With DFT (r2SCAN), we obtain for ordered In₀.₅Al₀.₅BO₃ (C2/c) a bulk modulus of 229 GPa.
With DFT (r2SCAN), we obtain for Er₂MnAl₃ (R-3m) a bulk modulus of 83 GPa.
Calculations on KBaNiIrO₆ (C2/m) with DFT (r2SCAN) yield a bulk modulus of 100 GPa.
Calculations on C₁₃Sb₂H₂Br₆ (P-1) with r2SCAN+rVV10 yield a bulk modulus of 28 GPa.
Calculations on GeO₂ (Pnma) with DFT (r2SCAN) yield a bulk modulus of 41 GPa. Experimentally, GeO2 (P42/mnm) has a bulk modulus of 247 GPa (powder, diamond-anvil X-ray diffraction).
Calculations on ThFe2GaC (Cmcm) with DFT (r2SCAN) yield a bulk modulus of 139 GPa.
With DFT (r2SCAN), we obtain for ZnSb₂O₆ (P4₂/mnm) a bulk modulus of 197 GPa.
Calculations on B₁₃As₃ (P1) with r2SCAN+rVV10 yield a bulk modulus of 173 GPa.
With DFT (r2SCAN), we obtain for Al₂Ge₂O₇ (P2/m) a bulk modulus of 214 GPa.
With DFT (r2SCAN), we obtain for Ca2SiO4 (Fd-3m) a bulk modulus of 150 GPa. In experiments on Ca2SiO4 (P21/c), the bulk modulus is 103 GPa (powder).
With DFT (r2SCAN), we obtain for KGaTe2 (I4/mcm) a bulk modulus of 21 GPa.
Calculations on MgTi₃N (Pm-3m) with DFT (r2SCAN) yield a bulk modulus of 149 GPa.
With DFT (r2SCAN), we obtain for rocksalt CaSe (Fm-3m) a bulk modulus of 52 GPa. As measured, it has a bulk modulus of 52 GPa (298 K, isothermal).
With DFT (r2SCAN), we obtain for Hf₃PtC₂ (P6₃/mmc) a bulk modulus of 210 GPa.
With r2SCAN+U, we obtain for Cu₃Re₂O₁₀ (R-3m) a bulk modulus of 19 GPa.
With r2SCAN+rVV10, we obtain for AgAu4Zn2Al (P4/mmm) a bulk modulus of 141 GPa.
With DFT (r2SCAN), we obtain for BiMn₃O₆ (P-1) a bulk modulus of 159 GPa.
Calculations on Fr₂NiFeO₄ (P2₁/m) with r2SCAN+U yield a bulk modulus of 73 GPa.
Calculations on AmCo₂ (I4₁/amd) with DFT (r2SCAN) yield a bulk modulus of 91 GPa.
Calculations on NbV₂As₃ (P-6m2) with DFT (r2SCAN) yield a bulk modulus of 120 GPa.
With DFT (r2SCAN), we obtain for Ti₃N (P4₂/mnm) a bulk modulus of 166 GPa.
Calculations on Ti3SiC (Cmcm) with DFT (r2SCAN) yield a bulk modulus of 174 GPa.
With DFT (PBEsol), we obtain for Sc₂WMn₆ (I4₁/amd) a bulk modulus of 211 GPa.
With r2SCAN+rVV10, we obtain for GdBrCl (R3m) a bulk modulus of 26 GPa.
Calculations on K₂LaTi₂OsO₉ (P-3m1) with r2SCAN+U yield a bulk modulus of 194 GPa.
Calculations on Li₄ZnTi₈V₄N₁₇ (I4/m) with DFT (PBEsol) yield a bulk modulus of 243 GPa.
With DFT (r2SCAN), we obtain for Nb₅Ge₄ (Pnma) a bulk modulus of 178 GPa.
Calculations on CeVO₄ (P2/c) with DFT (r2SCAN) yield a bulk modulus of 143 GPa. When CeVO4 (zircon, I41/amd) is measured, the bulk modulus is 125 GPa (powder, 300 K, high-pressure synchrotron XRD).
With DFT (r2SCAN), we obtain for LaTh2Mn3C6 (Amm2) a bulk modulus of 146 GPa.
With DFT (r2SCAN), we obtain for Mg12Co3Ru5 (R3) a bulk modulus of 95 GPa.
Calculations on Ti₃B₅C (P-62m) with DFT (r2SCAN) yield a bulk modulus of 268 GPa.
With r2SCAN+rVV10, we obtain for CaMgSe2 (R-3m) a bulk modulus of 60 GPa.